First-principles data

* TaW₃Mo₄ in Pmmm, +0.75% biaxial strain in the (100) plane: HISS density of states within about 0.2 eV of the Fermi energy 0.355 states/eV per atom, mean in-plane stress σ_∥ (positive = tensile) 4.710 GPa
* HfTiNS in R3m: LDA density of states within about 0.2 eV of the Fermi energy 0.583 states/eV per atom, avg. Fermi velocity v_F 4.328 10⁵ m/s
* MnPd₂PtO₆ in Cmmm, -0.75% biaxial strain in the (001) plane: WC density of states within about 0.2 eV of the Fermi energy 0.403 states/eV per atom, spin polarization near E_F -21.02 %, largest local spin magnetic moment μ_spin 4.120 μ_B
* MoPt₃ in P4/mmm: optB88-vdW density of states within about 0.2 eV of the Fermi energy 0.711 states/eV per atom, avg. Fermi velocity v_F 5.845 10⁵ m/s
* YCu₂GeP in I4mm: PBEsol density of states within about 0.2 eV of the Fermi energy 0.448 states/eV per atom, orientationally averaged unscreened plasma frequency 5.009 eV, Drude plasma frequency for light polarized in the basal plane 4.235 eV, Drude ħω_p (c-axis component) 6.277 eV, product of resistivity and electron mean free path, averaged over directions 11.25 10⁻¹⁶ Ω m², basal-plane resistivity scaling figure of merit (ρ_0λ) 17.39 10⁻¹⁶ Ω m²
* HfAg in P2₁/m: HSE12s density of states within about 0.2 eV of the Fermi energy 0.875 states/eV per atom, avg. Fermi velocity v_F 2.894 10⁵ m/s
* V2In in I4/mmm, +1.5% uniaxial strain along [001]: optB88-vdW density of states within about 0.2 eV of the Fermi energy 0.734 states/eV per atom, avg. Fermi velocity v_F 3.417 10⁵ m/s, ΔE vs. the undeformed cell 1.559 meV/atom, σ (uniaxial, tension positive) 2.111 GPa
* MoVS3Te in P3m1: optB88-vdW density of states within about 0.2 eV of the Fermi energy 0.275 states/eV per atom, spin polarization near E_F -51.28 %, largest local spin magnetic moment μ_spin 0.701 μ_B
* InAuSb₂ in Pmm2, on the lattice of InGaSb2: r2SCAN (remark: doubtful: the cells may differ in a second way, such as a distortion that only some of them made, so their differences needn't come from the stated change) density of states within about 0.2 eV of the Fermi energy 0.423 states/eV per atom, avg. Fermi velocity v_F 9.728 10⁵ m/s
* MoNi₃ in I4/mmm, on the lattice of MoPt3: r2SCAN density of states within about 0.2 eV of the Fermi energy 0.889 states/eV per atom, avg. Fermi velocity v_F 2.531 10⁵ m/s, spin polarization near E_F 15.69 %, largest local spin magnetic moment μ_spin 0.408 μ_B
* Nb₃WMo₄ in P4/mmm: optB86b-vdW density of states within about 0.2 eV of the Fermi energy 0.558 states/eV per atom
* Sn₂O in P3̄m1: r2SCAN density of states within about 0.2 eV of the Fermi energy 0.361 states/eV per atom, avg. Fermi velocity v_F 10.43 10⁵ m/s
* TiPtCuAl in F4̄3m: AM05 density of states within about 0.2 eV of the Fermi energy 0.389 states/eV per atom, avg. Fermi velocity v_F 2.562 10⁵ m/s
* Pd₂Ga₃ in P3̄m1: r2SCAN density of states within about 0.2 eV of the Fermi energy 0.264 states/eV per atom
* BaPtGaSn2 in Imm2: PBEsol density of states within about 0.2 eV of the Fermi energy 0.382 states/eV per atom, Voigt–Reuss–Hill shear modulus 26.78 GPa, Hill-averaged Young's modulus 71.28 GPa, VRH Poisson's ratio 0.331, polycrystalline longitudinal elastic wave velocity v_l 3.518 km/s, transverse sound velocity v_t of the polycrystalline aggregate 1.769 km/s
* ZrNbSb in I4/mmm, +2% biaxial strain in the (100) plane: r2SCAN+D3(BJ)+SOC density of states within about 0.2 eV of the Fermi energy 0.562 states/eV per atom, ΔE vs. the undeformed cell 6.980 meV/atom, mean in-plane stress σ_∥ (positive = tensile) 2.555 GPa
* PdAl2 in P-62m: PBEsol density of states within about 0.2 eV of the Fermi energy 0.335 states/eV per atom
* Zr₂NiGe in P2₁/m: BLYP density of states within about 0.2 eV of the Fermi energy 1.001 states/eV per atom
* L12 Fe₃Ge, -1.6% biaxial strain in the (001) plane: HSE06 density of states within about 0.2 eV of the Fermi energy 0.341 states/eV per atom, spin polarization near E_F -29.30 %, largest local spin magnetic moment μ_spin 3.030 μ_B, ΔE vs. the undeformed cell 1.093 meV/atom, mean in-plane stress σ_∥ (positive = tensile) -1.098 GPa [experimental value: unstrained Fe3Ge (Pm-3m): ordered moment 2.2 μB (for Fe, magnetization and Mossbauer spectroscopy)]
* La₂PtSe in P4/mmm: WC density of states within about 0.2 eV of the Fermi energy 1.079 states/eV per atom, avg. Fermi velocity v_F 3.704 10⁵ m/s
* Pt₂IrCu₃ in P4/mmm: r2SCAN+D3(BJ) density of states within about 0.2 eV of the Fermi energy 1.132 states/eV per atom
* ordered BaZn₀.₅Cd₀.₅ in P4/mmm: r2SCAN density of states within about 0.2 eV of the Fermi energy 0.747 states/eV per atom, avg. Fermi velocity v_F 5.496 10⁵ m/s, orientationally averaged unscreened plasma frequency 4.594 eV, Drude plasma frequency for light polarized in the basal plane 4.554 eV, Drude ħω_p (c-axis component) 4.674 eV, basal-plane resistivity scaling figure of merit (ρ_0λ) 15.97 10⁻¹⁶ Ω m²
* B2 W₀.₅Mo₀.₅ in Pm3̄m: PBEsol density of states within about 0.2 eV of the Fermi energy 0.518 states/eV per atom, avg. Fermi velocity v_F 6.427 10⁵ m/s, orientationally averaged unscreened plasma frequency 7.669 eV, product of resistivity and electron mean free path, averaged over directions 6.994 10⁻¹⁶ Ω m², relative total energy (Cmmm phase taken as zero) -10.70 meV/atom
* ordered Hf₀.₅Zr₁.₅Pd in P4mm, at 4 GPa: r2SCAN+SOC density of states within about 0.2 eV of the Fermi energy 0.625 states/eV per atom
* TiTaS₃Se in P3m1, on the lattice of HfTaS3Se: rVV10 density of states within about 0.2 eV of the Fermi energy 0.525 states/eV per atom
* Al₃BAs₃Sb in P3m1, on the lattice of Al3BP3Sb: HSE06 density of states within about 0.2 eV of the Fermi energy 0.042 states/eV per atom
* Pt₃SiGe₄ in R3m: optB88-vdW density of states within about 0.2 eV of the Fermi energy 0.397 states/eV per atom
* ZnNi₂Si₂ in I4/mmm: HISS density of states within about 0.2 eV of the Fermi energy 0.312 states/eV per atom
* HfSn₂ in I4/mmm, on the lattice of NbSn2: HSE06 density of states within about 0.2 eV of the Fermi energy 0.682 states/eV per atom, avg. Fermi velocity v_F 6.345 10⁵ m/s
* SnC₅Si₂ in Amm2: PBEsol density of states within about 0.2 eV of the Fermi energy 0.180 states/eV per atom
* ordered Cd₀.₅Zn₀.₅SnBi₂ in I4̄, at 4.5 GPa: HSE06 density of states within about 0.2 eV of the Fermi energy 0.018 states/eV per atom
* LaScSb in I4/mmm: WC density of states within about 0.2 eV of the Fermi energy 1.520 states/eV per atom